First-principles data

Formula & Space group & System & Method & Result & experiment \\
\hline
monoclinic HfY$_{5}$N$_{6}$ & C2/m & - & r²SCAN+rVV10 & formation energy from the elements -2.06 eV/atom & - \\
skippenite (Bi$_{2}$TeSe$_{2}$) & - & Te antisite on the Bi site & the study of a defect in HSE06 (with r²SCAN+rVV10's lattice and size correction) & HSE06 donor ionization energy 0.33 eV; HSE06 defect acceptor level above the VBM 0.84 eV; ionisation energy of the defect's deepest level with respect to the nearer band edge (HSE06) 0.33 eV & - \\
tetragonal HgP$_{2}$ & P4$_{3}$2$_{1}$2 & - & the study of doping limits (r²SCAN, against HSE06's band edges) & n-type Fermi-level pinning position below the conduction band edge 0.38 eV; E$_{F}$ − E$_{V}$ at the p-type doping limit -0.27 eV & - \\
orthorhombic Te$_{2}$SO$_{7}$ & Pmn2$_{1}$ & - & r²SCAN+rVV10 & atomic volume 14.2 Å^3/atom & volume 14.33 Å³/atom (diffraction) \\
monoclinic AlZn$_{11}$Sc & C2/m & (021) surface plane & r2SCAN & surface energy per unit area 1.02 J m-2 & - \\
orthorhombic Zn$_{5}$K$_{2}$As$_{4}$ & Cmcm & neutral Zn-site vacancy, in the zinc-rich limit & r2SCAN & formation energy 1.18 eV & - \\
chalcopyrite magnesium silicon arsenide & - & - & r2SCAN & mean linear thermal expansion coefficient at room temperature within the full quasi-harmonic approximation (r2SCAN) 5.1 ppm/K; percentage of the positive CTE contribution offset by negative-Grüneisen modes at room temperature (r2SCAN) 22 % & - \\
orthorhombic IrZrSi & Pnma & (210) surface plane & r2SCAN & energy of hydrogen adsorption with the regularized-restored SCAN (r²SCAN) functional -0.715 eV & - \\
orthorhombic ZrSr$_{2}$O$_{4}$ & Pbam & - & r2SCAN & atomic volume 15.0 Å^3/atom & - \\
Zr9SnO20 & C2/m & - & r2SCAN & magnetization M 0.00 μB per atom & - \\
tetragonal V$_{2}$Sb & I4/mmm & spin polarization neglected & r2SCAN & crystal density 7.16 g cm⁻³; E$_{coh}$ per atom 4.15 eV/atom; density of states at the Fermi level 0.47 per eV per atom & - \\
monoclinic MgNa$_{4}$Si$_{2}$Se$_{6}$ & C2 & neutral Se-site vacancy, in the selenium-rich limit & r2SCAN & formation energy 2.74 eV & - \\